{"compound": "lithium niobite (LiNbO2)", "system": "+3% uniaxial strain along [1-100], other dimensions held", "method": "DFT-HSE06", "nearest-neighbor distance averaged over all atoms [Å]": 2.116, "shortest bond length from Nb to its first coordination sphere [Å]": 2.126, "longest Nb bond length in the first coordination shell [Å]": 2.154}
{"compound": "ordered NbSi2.5Ge1.5C2", "space_group": "R3m", "system": "at 1 GPa", "method": "DFT-PBEsol", "average DOS within approximately ±0.4 eV of the Fermi level [states/eV per atom]": 0.422}
{"compound": "LaCoGe", "space_group": "P4/nmm", "system": "spins alternating (001) planes", "method": "DFT-PBEsol", "cell volume per atom [A^3/atom]": 19.8, "expt.": "LaCoGe (P4/nmm): volume = 20.60 Å³/atom (diffraction)"}
{"compound": "TiP2O6F2", "space_group": "P-3", "method": "mBEEF", "remark": "doubtful", "hole effective mass (harmonic mean over directions) [mₑ]": 4.594}
{"compound": "MnPt2Sb", "space_group": "I4/mmm", "method": "DFT (LDA)", "average DOS within approximately ±0.2 eV of the Fermi level [states/eV per atom]": 0.545, "mean Fermi velocity ⟨v_F⟩ [10⁵ m/s]": 4.791, "spin polarization near E_F [%]": -23.17, "highest spin magnetic moment among all atomic sites [Bohr magnetons]": 3.349, "magneto-crystalline anisotropy energy per atom (positive values indicate an easy axis) [meV per atom]": -0.235, "MAE density (easy axis if positive) [MJ/m³]": -2.417}
{"compound": "NbW3S4Se4", "space_group": "Imm2", "system": "+3% uniaxial strain along [001], other dimensions held", "method": "HSEsol", "average DOS within approximately ±0.4 eV of the Fermi level [states/eV per atom]": 0.237}
{"compound": "Lu3O", "space_group": "P63/mcm", "method": "DFT-PBEsol", "D_calc [g/cm³]": 10.83, "nearest-neighbor distance averaged over all atoms [Å]": 2.344, "a-axis lattice constant [Å]": 5.915, "cell length c [Å]": 5.472, "average distance from the Lu site to its 2 nearest neighbors [Å]": 2.344}
{"compound": "ZrSnS4", "space_group": "P-4m2", "method": "DFT-r2SCAN", "electron effective mass [mₑ]": 0.44}
{"compound": "tetragonal strontium hafnate", "system": "+1.5% uniaxial strain along [110], other dimensions held", "method": "DFT-HSE06", "nearest-neighbor distance averaged over all atoms [Å]": 2.185, "shortest bond length from Hf to its first coordination sphere [Å]": 2.064, "longest Hf bond length in the first coordination shell [Å]": 2.093}
{"compound": "Cd3ZnS4", "space_group": "R-3m", "system": "at 8 GPa", "method": "DFT-PBEsol", "remark": "doubtful: the gap is so narrow that the bands may be crossed or inverted", "calculated direct gap E_g,dir [eV]": 0.059}
{"compound": "Ti2CSn", "space_group": "Ama2", "method": "DFT-r2SCAN", "cell volume per atom [A^3/atom]": 18.8}
{"compound": "C10H16N4O4", "space_group": "P21/c", "system": "at 1 GPa", "method": "rev-vdW-DF2", "calculated direct gap E_g,dir [eV]": 3.099}